Computed values

optPBE-vdW gives monoclinic Ge₂S₃SbScSe₂ in Cm, #8 an electron effective mass of 0.43 m_e.

PET-MAD-S 1.6+D3(BJ) (machine-learned potential) predicts that uzonite (As₄S₅) (pressurized to 1 GPa) has a volume of 23.7 Å³/atom. When As4S5 (P21/m) at ambient pressure is measured, the volume is 25.16 Å³/atom (diffraction).

DFT-PBEsol predicts that tetragonal CdNiOS in P4/nmm, #129 has a density of 6.101 g/cm³, a mean distance to the nearest neighbour of 2.207 Å, a lattice constant a of 3.716 Å, a lattice constant c of 8.641 Å and a mean distance from the Ni site to its 4 nearest neighbours of 1.918 Å.

DFT-PBEsol gives rhombohedral GePRb in R3m, #160 a volume of 26.3 Å³/atom.

DFT-PBEsol predicts that monoclinic Pb₅SrTe₆ in C2/m, #12 (pressurized to 1.5 GPa) (remark: doubtful) has a mean electronic relative permittivity of 21.83 and a long-wavelength refractive index (mean over directions) of 4.672.

PET-OMAD-S+D3(BJ) (machine-learned potential) predicts that tetragonal BeS₅Zn₄ in I-4m2, #119 (+2.4% biaxial strain parallel to (001), zero out-of-plane strain) has a lowest optical phonon at the zone centre (negative if imaginary) of 72.37 cm⁻¹.

DFT (LDA) gives tetragonal CaMg₂Zn₃ in P4/mmm, #123 a density of states within about 0.2 eV of the Fermi level of 0.388 states/eV per atom.

DFT-r2SCAN predicts that InGa4P3As2 in R3m (at 1.5 GPa) has a lattice constant a of 3.953 Å, a lattice constant c of 48.54 Å, a density of 4.827 g/cm³, a mean distance to the nearest neighbour of 2.380 Å and a mean distance from the Ga site to its 4 nearest neighbours of 2.402 Å.

DFT-r2SCAN predicts that rhombohedral AlAsCdSe in R3m, #160 has a calculated band gap of 1.61 eV.

DFT-PBEsol gives orthorhombic GeMoSiV in Pmm2, #25 a calculated band gap of 0.00 eV.

DFT-HSE06 gives monoclinic Cd₂MgSe₄Zn in Cm, #8 a mean distance from Cd to its 4 nearest neighbours of 2.638 Å and a mean distance from Mg to its 4 nearest neighbours of 2.591 Å.

vdW-DF2 predicts that orthorhombic AlF₅Fe in Immm, #71 has a magnetic moment of 0.57 μB/atom.